Simulation summary

Task: estimate the GGA-PBEsol result for ordered CdS0.5Se0.5 (space group P3m1) (P3m1-ordered, unlike-pair fraction 12%).
Answer: calculated density 5.263 g/cm3, average nearest-neighbor distance ⟨dNN⟩ 2.569 Å, unit-cell parameter a 4.217 Å and c-axis lattice parameter 27.52 Å

Q: What does LDA give for Ag2BiAsSnS6 (space group P312)?
A: The calculated density is 5.949 g/cm3, the average nearest-neighbor distance ⟨dNN⟩ is 2.628 Å, the unit-cell parameter a is 6.428 Å, the c-axis lattice parameter is 6.324 Å and the first-shell ⟨d⟩ at the Ag site is 2.960 Å.

Q: What does GGA-PBEsol give for CeC3O6H3 (space group R3m)?
A: The calculated density is 3.446 g/cm3, the average nearest-neighbor distance ⟨dNN⟩ is 1.288 Å, the unit-cell parameter a is 10.65 Å, the c-axis lattice parameter is 4.050 Å and the mean Ce-site bond distance (CN = 9) is 2.526 Å.
As measured, it has a = 10.706, c = 4.12 Å (296 K, diffraction).

Q: What does rev-vdW-DF2 give for PbZnBiI (space group P-6m2)?
A: The calculated density is 7.235 g/cm3, the average nearest-neighbor distance ⟨dNN⟩ is 2.864 Å, the unit-cell parameter a is 3.911 Å, the c-axis lattice parameter is 21.09 Å and the mean I-site bond distance (CN = 3) is 2.767 Å.

Q: What does GGA-PBEsol give for zinc blende mercuric selenide (space group F-43m)?
A: The calculated density is 8.020 g/cm3, the average nearest-neighbor distance ⟨dNN⟩ is 2.659 Å, the unit-cell parameter a is 6.141 Å and the mean Hg-site bond distance (CN = 4) is 2.659 Å.
In experiments on it, the density is 8.25 g/cm³ (300 K) and a = 6.085 Å.

Task: estimate the r²SCAN result for Al3Y2B3N8 (space group Pm).
Answer: calculated density 4.082 g/cm3, average nearest-neighbor distance ⟨dNN⟩ 1.743 Å, unit-cell parameter a 5.573 Å, b-axis lattice constant 3.070 Å, c-axis lattice parameter 9.588 Å and cell angle beta (conventional cell) 90.51 degrees

Q: What does GGA-PBEsol give for Nb2LaKO6 (space group P4/mmm)?
A: The calculated density is 5.918 g/cm3, the average nearest-neighbor distance ⟨dNN⟩ is 2.159 Å, the unit-cell parameter a is 4.024 Å, the c-axis lattice parameter is 7.968 Å and the mean Nb-site bond distance (CN = 6) is 2.010 Å.

Task: estimate the GGA-PBE result for Bi2Ag3 (space group P-3m1).
Answer: calculated density 9.863 g/cm3 and c-axis lattice parameter 6.339 Å

Task: estimate the GGA-PBEsol result for ω-tantalum metal.
Answer: calculated density 16.69 g/cm3, average nearest-neighbor distance ⟨dNN⟩ 2.699 Å, unit-cell parameter a 4.808 Å, c-axis lattice parameter 2.699 Å and minimum nearest-neighbour distance for Ta 2.699 Å
Experiment gives Ta (Im-3m) a density of 16.65 g/cm³ (initial density of shock-compression samples).

Task: estimate the GGA-PBE result for zinc blende ZnS (under biaxial strain of -2.4% in the (001) plane).
Answer: calculated density 4.096 g/cm3, average nearest-neighbor distance ⟨dNN⟩ 2.342 Å, shortest Zn–neighbor distance in the first coordination shell 2.342 Å, maximum first-shell bond length around zinc 2.342 Å and strain perpendicular to the (001) plane 2.757 %
Measurements on unstrained ZnS (cubic, F-43m) find a density of 4.079 g/cm³ (single crystal, 302 K).

Q: What does rVV10 give for PbGeCTe (space group R3m)?
A: The calculated density is 6.133 g/cm3, the average nearest-neighbor distance ⟨dNN⟩ is 2.250 Å, the unit-cell parameter a is 3.970 Å and the first-shell ⟨d⟩ at the Ge site is 1.876 Å.

Q: What does GGA-PBE give for Sn2In3CoAg2 (space group Pm)?
A: The calculated density is 7.949 g/cm3, the average nearest-neighbor distance ⟨dNN⟩ is 2.734 Å, the unit-cell parameter a is 5.887 Å, the b-axis lattice constant is 4.263 Å, the c-axis lattice parameter is 7.131 Å and the cell angle beta (conventional cell) is 91.12 degrees.

Q: What does GGA-PBE give for Co3S4 (space group Fd-3m) (+1.6% uniaxial strain along [001])?
A: The calculated density is 5.029 g/cm3, the average nearest-neighbor distance ⟨dNN⟩ is 2.168 Å, the shortest Co–neighbor distance in the first coordination shell is 2.133 Å, the maximum first-shell bond length around cobalt is 2.269 Å and the average lateral strain is -0.513 %.
Measurements on unstrained Co3S4 (linnaeite, Fd-3m) find a density of 4.88 g/cm³ (calculated from X-ray cell).

Q: What does GGA-PBE give for Mg2CaHgSe4 (space group R3m)?
A: The calculated density is 5.396 g/cm3, the average nearest-neighbor distance ⟨dNN⟩ is 2.831 Å, the unit-cell parameter a is 4.045 Å, the c-axis lattice parameter is 39.42 Å and the first-shell ⟨d⟩ at the Se site is 2.850 Å.

Q: What does GGA-PBEsol give for WCaPb2O6 (space group Fm-3m)?
A: The calculated density is 8.615 g/cm3, the average nearest-neighbor distance ⟨dNN⟩ is 2.150 Å, the unit-cell parameter a is 8.273 Å and the mean Pb-site bond distance (CN = 12) is 2.929 Å.

Task: estimate the LDA result for Al4PAsSb2 (space group Ama2).
Answer: calculated density 3.830 g/cm3, average nearest-neighbor distance ⟨dNN⟩ 2.445 Å, unit-cell parameter a 8.261 Å, b-axis lattice constant 8.264 Å, c-axis lattice parameter 11.62 Å and mean Al-site bond distance (CN = 4) 2.530 Å